{"compound": "Mn3Se4", "space_group": "P63/m, no. 176", "method": "hybrid DFT (HSE06)", "theoretical band gap [eV]": 0.0}
{"compound": "khatyrkite (Al2Cu)", "system": "-2.25% uniaxial strain along [100]", "method": "DFT-PBEsol", "atomic volume [A^3/atom]": 14, "measured": "unstrained Al2Cu (I4/mcm): volume 14.96 Å³/atom (diffraction)"}
{"compound": "Sn4GeTe5", "space_group": "I4, no. 79", "method": "hybrid DFT (HSE06)", "remark": "doubtful", "theoretical direct band gap [eV]": 0.406}
{"compound": "Mn3Fe2Co2", "space_group": "Cm, no. 8", "method": "MEAM (force field)", "G_VRH [GPa]": 50.88, "VRH Young's modulus [GPa]": 138.1, "isotropic Poisson ratio (VRH)": 0.357, "vL (polycrystal) [km/s]": 5.362, "speed of sound (shear waves, polycrystal) [km/s]": 2.530, "Debye temperature from elastic wave velocities [K]": 372.6}